Simulation summary

Crystal  Symmetry  Case  Theory  Remark  Result  expt.
Ga2Te  P42/ncm  -  r2SCANh  -  magnetic moment per atom 0.00 μB per atom  -
Cs1 Ge1 Sb1  Pnma, #62  -  r2SCAN  -  formation enthalpy -0.37 eV atom⁻¹  -
Sr11O8  R-3m  -  r2SCAN+rVV10  -  volume per atom 21.4 Å³ per atom  -
ZnZrN2  Pmc21  -  r2SCAN  -  modulus of rigidity (G) 44.5 GPa; Young's modulus E 121 GPa  -
O3-NaTiO$_{2}$  -  -  r2SCAN  the magnetic order is undecided  magnetic moment per atom 0.00 μB per atom  -
Bi4 La2 Sb2 Sc3 Th1  C2/m, #12  -  r2SCAN  -  volume per atom 30.8 Å³ per atom  -
bismuth triborate  Pca2$_{1}$, #29  -  r2SCAN  -  volume per atom 8.9 Å³ per atom  BiB3O6 (C2): volume 11.13 Å³/atom (diffraction)
As6 Ca1 Si4 Zn2  P3, #143  -  r2SCAN  -  static ε$_{r}$ 16.1  -
SrLaZnTl  F-43m  -  r2SCAN  -  modulus of rigidity (G) 24 GPa; Young's modulus E 60 GPa  -
S4 Se1 Zn5  I$\bar{4}$m2, #119  -  r2SCAN  -  formation enthalpy -0.95 eV atom⁻¹  -
BeInAsTe  R3m  -  r2SCAN+rVV10  -  density 5.31 g cm⁻³; E$_{coh}$ per atom 3.40 eV atom⁻¹; total DOS at the Fermi energy 0.008 per eV per atom  -
C18 Hg1 Si18  P$\bar{3}$m1, #164  -  r2SCAN  -  density 3.85 g cm⁻³; E$_{coh}$ per atom 6.22 eV atom⁻¹; total DOS at the Fermi energy 0.014 per eV per atom  -
C3 Nb2 Zr1  P6$_{3}$/mmc, #194  -  isotropic Eliashberg theory in r2SCAN  -  superconducting critical temperature T$_{c}$ from the isotropic Eliashberg equations 5.4 K  -
Ge1 Se2 Sn1  R3m, #160  -  HSE06  -  calculated smallest direct gap 0.56 eV  -
NbMnFeCo  F-43m  -  r2SCAN  -  density 8.37 g cm⁻³; E$_{hull}$ (compound itself excluded from the hull) 94 meV atom⁻¹; E$_{coh}$ per atom 4.82 eV atom⁻¹; total DOS at the Fermi energy 0.48 per eV per atom  -
In2 Se5 Ti1  C2/m, #12  -  r2SCAN  -  density 5.33 g cm⁻³; E$_{hull}$ (compound itself excluded from the hull) 78 meV atom⁻¹; E$_{coh}$ per atom 3.61 eV atom⁻¹  -
Ge1 In2 Se1  I$\bar{4}$2d, #122  carriers: electrons  HSE06  -  m$_{e}$* (HSE06, lightest direction) 0.03 m0; largest principal electron effective mass (HSE06) 0.03 m0; assured DOS mass m$_{d}$* for electrons from HSE06 0.03 m0; electron complexity factor (HSE06) 0.8; assured electron complexity factor (HSE06) 0.8; HSE06 minimum direct CB1–CB2 splitting near the CBM 1.66 eV  -
Cl6 Fe4 O10 Pb1 Sr6  P$\bar{4}$m2, #115  -  r2SCAN+U  -  modulus of rigidity (G) 19 GPa; Young's modulus E 50 GPa  -
Ga3 H1 O5 Sc1  C2/m, #12  temperature: 300  r2SCAN  -  r2SCAN BTE lattice thermal conductivity along c at 300 K 7.61 W m⁻¹ K⁻¹  -
MnGe3O8  Immm  temperature: 300  r2SCAN  without scattering by spins  LTC in the direction of easiest heat flow at 300 K from the phonon Boltzmann equation at the r2SCAN level 50.75 W m⁻¹ K⁻¹; κ$_{L}$ (avg., isotopically pure, 300 K, r2SCAN-BTE) 40.90 W m⁻¹ K⁻¹; BTE-calculated LTC along the a axis at 300 K using r2SCAN 50.75 W m⁻¹ K⁻¹; r2SCAN lattice thermal conductivity κ$_{L}$ in the b direction at 300 K from the phonon Boltzmann equation 32.14 W m⁻¹ K⁻¹; r2SCAN BTE lattice thermal conductivity along c at 300 K 34.90 W m⁻¹ K⁻¹  -
AgScSe2  P3m1  -  HSE06  -  calculated smallest direct gap 2.45 eV  -
Al1 As4 Na1  Pnma, #62  -  r2SCAN+rVV10  -  modulus of rigidity (G) 23 GPa; Young's modulus E 58 GPa  -
Bi1 Se6 Ta3  P6$_{3}$/mcm, #193  -  HSE06  -  formation enthalpy -0.82 eV atom⁻¹  -
Be1 F6 Ge1(11$\bar{2}$0) surface  R$\bar{3}$, #148  -  r2SCAN  -  surface energy per unit area 0.34 J/m2  -
Cu1 O2 Pd1  Pmna, #53  temperature: 300  Boltzmann equation in PET-MAD, on a structure that the potential relaxed and DFT didn't  -  coherence fraction κ$_{C}$/κ$_{L}$ at 300 K (MLIP, BTE) 0.00 %; four-phonon scattering fraction for heat-carrying phonons at 300 K (BTE, MLIP) 9.0 %; thermal-conductivity-weighted median phonon mean free path at 300 K from the BTE with a machine-learning interatomic potential 100.1 nm; κ$_{L}$ along a at 300 K (MLIP, BTE) 37.78 W m⁻¹ K⁻¹; lattice thermal conductivity along the b axis at 300 K from the Boltzmann transport equation with a machine-learning potential 32.05 W m⁻¹ K⁻¹; lattice thermal conductivity κ$_{L}$ in the c direction at 300 K from the phonon BTE with a machine learning interatomic potential 37.02 W m⁻¹ K⁻¹  -
Ir2 Ni2 Rh1(510) surface  Cmcm, #63  -  r2SCAN  -  work function φ 5.10 eV  -
MgGe2P2Cl2  R-3m  -  r2SCAN+rVV10  -  density 3.20 g cm⁻³; E$_{hull}$ (compound itself excluded from the hull) 16 meV atom⁻¹; E$_{coh}$ per atom 3.76 eV atom⁻¹  -
Mg1 O7 Pd3  R$\bar{3}$, #148  -  r2SCAN  -  density 5.75 g cm⁻³; E$_{coh}$ per atom 3.98 eV atom⁻¹  -
Ba$_{2}$RuC$_{18}$H$_{18}$Cl$_{6}$  P$\bar{3}$, #147  -  HSE06  -  calculated smallest direct gap 3.41 eV; calculated band gap with SOC 3.29 eV  -
strontium subnitride  P$\bar{3}$m1, #164  -  r2SCAN  -  ρ$_{el}$-ph (T = 300 K, lowest-resistivity direction) 5.24 μΩ cm  -
tetragonal silver indium selenide  -  -  r2SCAN+rVV10  -  volume per atom 27.6 Å³ per atom  volume 27.27 Å³/atom (diffraction)
Ca2 O9 Sr6 Y1(01$\bar{1}$6) surface  P$\bar{3}$m1, #164  -  r2SCAN+rVV10  -  surface energy per unit area 0.70 J/m2  -